Calculated properties

PET-OMat-S (machine-learned potential) run on SrGaB2O6 (space group R-3) finished: V/N = 11.7 Å³/atom
HSE06 hybrid DFT run on NOSb (space group Cc, monoclinic) finished: V/N = 20.8 Å³/atom
DFT (PBEsol) run on Pb3SnSTe3 (space group R3m), -1% uniaxial strain along [0001] finished: V/N = 30.6 Å³/atom
HSE12s run on hexagonal La2O3 (space group P-3m1) finished: V/N = 16.2 Å³/atom; vs measured: La2O3 (Ia-3): volume = 18.62 Å³/atom (diffraction)
HSE06 hybrid DFT run on GeNiPd (space group P4/nmm, tetragonal), under biaxial strain of +0.75% in the (110) plane finished: V/N = 13.5 Å³/atom
DFT (PBEsol) run on PtSiZr (space group Pnma, orthorhombic) finished: V/N = 16.1 Å³/atom; vs measured: volume = 16.17 Å³/atom (295 K, diffraction)
DFT (PBEsol) run on Cr7Mo (space group I4/mmm, tetragonal), under biaxial strain of -1% in the (001) plane finished: V/N = 11.6 Å³/atom
SevenNet-0 (machine-learned potential) run on Nb2AlC (space group R3m) finished: V/N = 14.8 Å³/atom
DFT-LDA run on Cu2HgSe4Ti (space group I-42m, tetragonal) finished: V/N = 22.3 Å³/atom
r2SCAN meta-GGA run on InGa4Al2As7 (space group R3m) finished: V/N = 23.6 Å³/atom
DFT (PBEsol) run on Ca3PbS4 (space group P4/mmm, tetragonal), at p = 8 GPa finished: V/N = 21.0 Å³/atom
vdW-DF3-opt2 run on AlBNP (space group P3m1, trigonal) finished: V/N = 11.6 Å³/atom
PET-MAD-S 1.6 (machine-learned potential) run on Pb4SeTe3 (space group Cmmm, orthorhombic) finished: V/N = 33.8 Å³/atom
SOGGA run on Al4InP5 (space group R3m, rhombohedral) finished: V/N = 21.2 Å³/atom
rVV10 run on 1T-HfS2 (space group P-3m1, trigonal) finished: V/N = 22.7 Å³/atom
r2SCAN meta-GGA run on CuPt-ordered GaInP2, under biaxial strain of +3% in the (10-10) plane finished: V/N = 23.9 Å³/atom
PET-OMat-S (machine-learned potential) run on Mg2ScZrAu2Cu2 (space group P-4m2) finished: V/N = 17.6 Å³/atom
r2SCAN meta-GGA run on chalcopyrite AgInSe2 finished: V/N = 28.1 Å³/atom; vs measured: volume = 27.00 Å³/atom (diffraction)
BEEF-vdW run on Nb2VMoC4 (space group R3m) finished: V/N = 10.5 Å³/atom
PET-MAD-S 1.6 (machine-learned potential) run on Ba2Mg (space group I4/mmm, tetragonal) finished: V/N = 49.7 Å³/atom
DFT-LDA run on Sc2NbAlC (space group P4/mmm) finished: V/N = 16.3 Å³/atom
HSE06 hybrid DFT run on HfRh9V2 (space group P-3m1, trigonal), under biaxial strain of -0.8% in the (0001) plane finished: V/N = 13.6 Å³/atom
r2SCAN meta-GGA run on Ca2LaTaO6 (space group R-3), -0.8% biaxial strain in the (0001) plane finished: V/N = 14.3 Å³/atom
DFT-LDA run on AlAs2Ga3N2 (space group Cm, monoclinic) finished: V/N = 16.1 Å³/atom